{"compound": "ScOCl", "space_group": "R-3m", "method": "DD-r²SCANH", "computed E_gap [eV]": 6.4}
{"compound": "CuScS2", "space_group": "P3m1", "system": "no spin", "method": "r²SCAN+rVV10", "mean atomic volume [Å³/atom]": 18, "experiment": "CuScS2 (P3m1): volume 18.40 Å³/atom (diffraction)"}
{"compound": "AcTe", "space_group": "Pm-3m", "system": "(110) surface", "method": "r²SCAN+rVV10", "work function φ [eV]": 2.4}
{"compound": "WSe2 doped to 10^20.6 cm⁻³ with niobium and grown at 1100 °C with the anion chemical potential a fraction 0.6 of the way from the anion-poor to the anion-rich limit", "method": "VASP (PBEsol with hybrid band edges)", "remark": "an upper limit", "compensating charge density (log10 of the value in cm⁻³)": 12}
{"compound": "LiSi11BO24", "space_group": "C2", "method": "r²SCAN", "computed E_gap [eV]": 5.9}
{"compound": "ZrNCl", "space_group": "R-3m", "method": "r²SCAN+D4", "mean atomic volume [Å³/atom]": 18, "experiment": "volume 17.29 Å³/atom (diffraction)"}
{"compound": "Ti2CO2", "space_group": "P-3m1", "method": "r²SCAN+rVV10", "mean atomic volume [Å³/atom]": 11}
{"compound": "CsAs4O6I", "space_group": "P6/mmm", "method": "HSE06+D3", "mean atomic volume [Å³/atom]": 19}
{"compound": "Fe2Mo2WP5", "space_group": "P-6m2", "method": "r²SCAN", "volumetric mass density [g/cm3]": 7.82, "decomposition energy ΔEd (compound minus competing phases) [meV atom⁻¹]": 28, "cohesive energy of the solid [eV/atom]": 5.07, "total DOS at the Fermi energy [per eV per atom]": 0.32}
{"compound": "Ti5Sn3C3", "space_group": "R3m", "method": "r²SCAN", "decomposition energy ΔEd (compound minus competing phases) [meV atom⁻¹]": 37, "total DOS at the Fermi energy [per eV per atom]": 0.29}
{"compound": "HgInAs2", "space_group": "I-42d", "method": "GGA-PBE", "mean atomic volume [Å³/atom]": 29}
{"compound": "Mg2BiI", "space_group": "I-42d", "method": "HSE", "computed minimum direct energy gap [eV]": 1.66}
{"compound": "β-HfNCl", "method": "r²SCAN+rVV10", "volumetric mass density [g/cm3]": 7.46, "decomposition energy ΔEd (compound minus competing phases) [meV atom⁻¹]": -159, "cohesive energy of the solid [eV/atom]": 6.46}
{"compound": "SnPbTe2", "space_group": "P4/nmm", "system": "(110) surface", "method": "r²SCAN+rVV10", "ionization potential [eV]": 4.5}
{"compound": "Cs3Gd(PO4)2", "space_group": "P21", "method": "r²SCAN", "mean atomic volume [Å³/atom]": 19, "experiment": "volume 19.30 Å³/atom (296 K, diffraction)"}
{"compound": "Ge, doped with 10^19.25 cm⁻³ Ga, grown at 900 °C", "method": "VASP (PBEsol)", "remark": "an upper limit", "compensating charge density (log10 of the value in cm⁻³)": 12}
{"compound": "In3CsBr4", "space_group": "Pmmn", "system": "(001) surface", "method": "r²SCAN+rVV10", "γ_surf [J m⁻²]": 0.2}
{"compound": "NdPtSb", "space_group": "P63/mmc", "method": "r²SCAN", "mean atomic volume [Å³/atom]": 25}
{"compound": "Cu2Ge5Se12", "space_group": "I-4", "method": "r²SCAN", "formation enthalpy [eV/atom]": -0.3}
{"compound": "HfPbF8", "space_group": "Amm2", "system": "(100) surface", "method": "HSE06, with the vacuum from r²SCAN+rVV10", "ionization potential from the HSE06 hybrid functional [eV]": 12.86, "HSE06 electron affinity [eV]": 9.20}
{"compound": "Cd4SF6", "space_group": "Fd-3m", "method": "r²SCAN", "formation enthalpy [eV/atom]": -2.1}
{"compound": "Na3LuBr6", "space_group": "C2", "system": "ion: Bi3+", "method": "r²SCAN with spin-orbit coupling, ΔSCF", "ΔE_Stokes(Bi³⁺) [eV]": 0.29}
{"compound": "Rb2SeF6", "space_group": "Fm-3m", "system": "interstitial H", "method": "the study of a defect (r²SCAN+rVV10, against HSE06's band edges)", "E_form (mid-gap Fermi level, growth conditions favoring the defect) [eV]": 1.22}
{"compound": "Ru2LaP2", "space_group": "I4/mmm", "method": "r²SCAN", "volumetric mass density [g/cm3]": 7.53, "cohesive energy of the solid [eV/atom]": 5.81, "total DOS at the Fermi energy [per eV per atom]": 0.54}
{"compound": "TaScC2", "space_group": "R-3m", "system": "(10-14) surface", "method": "r²SCAN", "work function φ [eV]": 4.2}
{"compound": "Mo6ScS8", "space_group": "P-1", "method": "a learned potential, on a structure that the potential relaxed and DFT didn't", "volume of the MLFF-optimized structure without DFT optimization [Å³/atom]": 18.44, "E_f (MLIP energy and geometry, not DFT-relaxed) [eV/atom]": -0.960, "energy relative to competing phases from a machine-learning potential, on a geometry optimized with the potential but not with DFT [meV atom⁻¹]": 20}
{"compound": "LaCCl", "space_group": "C2/m", "method": "r²SCAN+rVV10", "mean atomic volume [Å³/atom]": 23}
{"compound": "H–Si–Si–OH dimer with S inserted into the dimer bond (+0.5% applied strain)", "method": "GGA-PBE", "strain and steric energy penalty [eV per dimer]": 0.05, "ionization energy [eV]": 4.75}
{"compound": "beta-ZrNBr", "system": "(0001) surface", "method": "HSE06, with the vacuum from r²SCAN+rVV10", "IP (HSE06, most stable facet) [eV]": 6.65, "HSE06 electron affinity [eV]": 4.32}
{"compound": "VTiS4", "space_group": "C2/m", "method": "r²SCAN+rVV10", "remark": "the magnetic order is undecided", "net spin moment [Bohr magnetons per atom]": 0.2}
{"compound": "GaSb doped to 10^20.12 cm⁻³ with zinc and grown at 695 °C with the anion chemical potential a fraction 0.9 of the way from the anion-poor to the anion-rich limit", "method": "HSE (33% exact exchange) with PBEsol spin-orbit shift", "acceptor energy level [eV]": 0.0106}
{"compound": "MoSCl", "space_group": "F-43m", "method": "HSE06+D3", "formation enthalpy [eV/atom]": -1.0}